First-principles data

Q: What does DD-PBE0 give for CaTiSiGeO7 (P1)?
A: The calculated bandgap energy is 5.70 eV.

Q: What does HSE06 give for Sc2In2AlN5 (R-3m, #166) (R-3m order with 25% unlike pairs)?
A: The calculated bandgap energy is 2.93 eV.

Q: What does HSE06 give for Be2Ag4SiGeSe8 (Amm2, #38)?
A: The calculated bandgap energy is 1.07 eV.

Task: estimate the HSEsol result for TiNi2Ga (P4/mmm, #123).
Answer: calculated bandgap energy 0.00 eV

Q: What does LDA give for Co2CuSi2 (R3m, #160)?
A: The calculated bandgap energy is 0.00 eV.

Task: estimate the HSEsol result for Ti2Ag3 (I4/mmm, #139).
Answer: calculated bandgap energy 0.00 eV

Task: estimate the WC result for orthorhombic BaSi2 (+3.6% biaxial strain in the (100) plane).
Answer: calculated bandgap energy 0.79 eV
Experiment gives unstrained BaSi2 (orthorhombic BaSi2 type, Pnma) a band gap of 1.3 eV (300 K, indirect).

Q: What does HSE06+D3 give for CO2-I (at 3 GPa)?
A: The calculated bandgap energy is 8.86 eV.

Q: What does MGGAC give for BiS2 (C2/m, #12)?
A: The calculated bandgap energy is 1.91 eV.
Experimentally, BiS2 (monoclinic high-pressure phase, C2/m) has a band gap of 1.1 eV (powder, UV-Vis-NIR spectroscopy).

Task: estimate the HSE12 result for Al2Ti2O7 (C2/c, #15) (+1.5% uniaxial strain along [001]).
Answer: calculated bandgap energy 5.89 eV

Q: What does HSE06 give for zircon-type LuVO4 (I41/amd, #141) (-1.5% biaxial strain in the (001) plane)?
A: The calculated bandgap energy is 4.54 eV.
In the lab, unstrained LuVO4 (I41/amd) shows a band gap of 3.8 eV (single crystal).

Task: estimate the r2SCAN+D3(BJ) result for Sr3Bi2Se6 (R-3m, #166) (+2.4% uniaxial strain along [1-100]).
Answer: calculated bandgap energy 0.88 eV

Q: What does PBEsol give for Ag2In2Te3S (C2) (remark: doubtful: the gap is so narrow that the bands may be crossed or inverted)?
A: The calculated bandgap energy is 0.11 eV.

Task: estimate the HSE06 result for CaLaGdCu6 (P-6m2, #187).
Answer: calculated bandgap energy 0.00 eV

Task: estimate the HSE06 result for Cu4In4Se7S (Imm2).
Answer: calculated bandgap energy 0.78 eV

Task: estimate the OFR2 result for SrCuSb2 (P4/nmm, #129) (on the lattice of CaCuSb2).
Answer: calculated bandgap energy 0.00 eV